First-principles data

[PET-OMAD-S (machine-learned potential)] AlGaCu2O4 (Pmma, orthorhombic): volume = 10 Å^3/atom
[r2SCAN meta-GGA] Si3C (P-3m1, trigonal): lattice parameter along the a axis = 3.404 Å, c lattice constant = 11.73 Å, ρ = 2.715 g cm⁻³, average nearest-neighbour interatomic distance = 2.024 Å, shortest C–neighbor distance in the first coordination shell = 1.912 Å, d_max from C to its first coordination shell = 2.041 Å
[r2SCAN+D3(BJ)] MoSnS4 (Pm, monoclinic): volume = 21 Å^3/atom
[HSE06 hybrid DFT] YScCu2Ga2 (P-3m1) (remark: doubtful: it includes the strain energy of another functional's geometry): formation enthalpy = -0.6 eV per atom
[DFT (PBEsol)] Cd4Ca4SiGe3 (I4mm, tetragonal) (remark: without LO-TO splitting): maximum zone-center phonon frequency (no LO-TO splitting) = 232 cm⁻¹
[MS-PBEl] VHfGe2 (Imm2, orthorhombic) (remark: doubtful: the cell isn't fully relaxed): density of states within about 0.2 eV of the Fermi energy = 0.861 states/eV per atom, average band velocity magnitude at EF = 2.307 10⁵ m/s
[mBEEF] CrK2H5 (P4/mmm, tetragonal): magnetic moment per atom = 0.0 μB per atom
[r2SCAN meta-GGA] SrBaFr2F6 (Fm-3m, cubic), +1% (111) biaxial strain: E_strain = 0.701 meV atom⁻¹, average in-plane stress (tensile positive) = 0.475 GPa
[r2SCAN meta-GGA] ZnCdMgO3 (P3m1, trigonal), uniaxial strain ε = -1.5% along [1-100]: volume = 13 Å^3/atom
[DFT (PBEsol)] MoHfSi (P-62m, hexagonal): formation enthalpy = -0.7 eV per atom
[PET-OMAD-S (machine-learned potential)] InZnZr2 (Pmmm, orthorhombic): volume = 20 Å^3/atom
[optB88-vdW] Ru2W2CN (Imm2, orthorhombic), with the lattice vectors of Ti2Ru2CN: calculated E_gap = 0.0 eV
[DFT-LDA] AgV3 (Cmmm, orthorhombic): lowest optical phonon frequency at Γ (imaginary shown as negative) = 36.92 cm⁻¹
[PET-OMat-S+D3(BJ) (machine-learned potential)] 3R-WSe2 (R3m, rhombohedral): energy relative to the 2H phase = 2.35 meV atom⁻¹
[HSE06 hybrid DFT] Ca2CdTeO6 (R3): electron effective mass m* = 0.41 m₀
[HSE06 hybrid DFT] ilmenite-type ZnGeO3 (R-3, rhombohedral), -1.5% (11-20) biaxial strain: calculated min. direct gap = 4.711 eV
[HSE06 hybrid DFT] Sn2Pb3Si3 (Amm2) (remark: doubtful: the cell and its end members may not have kept one structure): energy relative to the composition-weighted average of Sn5Si3 and Pb5Si3 in their Amm2 forms = 36.60 meV atom⁻¹
[DFT (PBEsol)] Pb3SeTe2 (P-3m1, trigonal): formation enthalpy = -0.4 eV per atom
[r2SCAN meta-GGA] Al3NPAs (P3m1, trigonal), at 4 GPa: volume = 17 Å^3/atom
[r2SCAN+rVV10] 2H-MoTe2 (P63/mmc, hexagonal): lowest optical phonon frequency at Γ (imaginary shown as negative) = 23.60 cm⁻¹, κl,avg (300 K) = 18.56 W/m·K, in-plane (⊥ c) lattice thermal conductivity at 300 K = 26.52 W/m·K, c-axis component of the lattice thermal conductivity tensor at 300 K = 2.647 W/m·K, mean κ_lat of the monoisotopic crystal at T = 300 K = 19.85 W/m·K; vs experiment: thermal conductivity 19 W/(m K) (single crystal, in the basal plane, 300 K, beam-offset TDTR), thermal conductivity 2.5 W/(m K) (single crystal, along c, 300 K, TDTR)
[PET-OMAD-S (machine-learned potential)] Al2GaN3 (Immm, orthorhombic): volume = 9 Å^3/atom
[vdW-DF2] Ga2SiS (I-42d, tetragonal): volume = 25 Å^3/atom
[SOGGA] In4P3Bi (Amm2) (remark: without LO-TO splitting): maximum zone-center phonon frequency (no LO-TO splitting) = 302 cm⁻¹
[OFR2] SnAuLi (P63/mmc, hexagonal): formation enthalpy = -0.4 eV per atom
[HSE06 hybrid DFT] Ga2LiRbS4 (I-4, tetragonal), +1% (100) biaxial strain (remark: without LO-TO splitting): maximum zone-center phonon frequency (no LO-TO splitting) = 368 cm⁻¹
[PET-OMat-S (machine-learned potential)] Fe2BaPAs (I4mm, tetragonal), uniaxial strain ε = -1.5% along [100]: volume = 19 Å^3/atom
[r2SCAN+SOC] cubic BaFeO3 (Pm-3m): magnetic moment per atom = 0.8 μB per atom; vs experiment: saturation moment per atom 0.7 μB (cubic perovskite, powder, in a saturating field, magnetisation)
[r2SCAN+rVV10] Zn2Hg2PbSe5 (I-4m2, tetragonal): volume = 28 Å^3/atom
[r2SCAN meta-GGA] Al2GaIn2N5 (R3m, rhombohedral), uniaxial strain ε = -1% along [1-100] (remark: doubtful): ⟨ε∞⟩ = 5.738, directionally averaged long-wavelength refractive index = 2.395
[DD-RSH-CAM] In2CdS4 (I-42m, tetragonal), with the lattice vectors of CdIn2Se4: calculated min. direct gap = 2.699 eV; vs experiment: unstrained In2CdS4 (Fd-3m): smallest direct gap 2.47 eV (300 K, photovoltaic effect)
[PET-OMat-S (machine-learned potential)] Zn5Mg2STe6 (R3m, rhombohedral): lowest optical phonon frequency at Γ (imaginary shown as negative) = 20.33 cm⁻¹
[r2SCAN+D3(BJ)-ATM] SrZrO3 (C2/m): ⟨ε∞⟩ = 3.757, directionally averaged long-wavelength refractive index = 1.938